* Fe3AlInSi3 (P-1), -1% biaxial strain in the (001) plane: PBEsol0 (remark: doubtful) theoretical band gap 1.4 eV
* In2LiAgTe4 (C2, No. 5): r2SCAN theoretical band gap 1.3 eV
* Ge4SeS3 (Pm), Pm order with 33% unlike pairs: r²SCAN+rVV10 theoretical band gap 0.6 eV
* Zr2N2Te (P-3m1), +1.5% uniaxial strain along [11-20]: HSE06 theoretical band gap 0.0 eV
* In2AuNi5 (I4/mmm, No. 139), at the lattice parameters of CoNi5In2: r²SCAN-L theoretical band gap 0.0 eV
* SnFeLaBaO6 (Pc, No. 7), spins antiparallel between neighbouring (001) planes: HSE06 theoretical band gap 3.4 eV
* Al2B4As3PSb2 (Cm, No. 8), under uniaxial strain of -3% in the [010] direction: HSE06 theoretical band gap 0.7 eV
* A15 IrTi3, +2% uniaxial deformation along [001], cell otherwise fixed: OFR2 theoretical band gap 0.0 eV [measured: unstrained IrTi3 (Pm-3n): band gap 0 eV (a metal, no gap)]
* Ti3HfO8 (Cm, No. 8): PBEsol theoretical band gap 2.3 eV
* Pt2TiS2Se4 (P-3m1, No. 164): r²SCAN+D3(BJ) theoretical band gap 0.0 eV
* Ni3Pt4W2 (C2/m, No. 12), under uniaxial strain of +2.4% in the [100] direction: HSE06 theoretical band gap 0.0 eV
* LaSb (P4/mmm, No. 123): PBEsol+D3 theoretical band gap 0.0 eV [measured: LaSb (NaCl type, Fm-3m): band gap 0 eV (a metal, no gap)]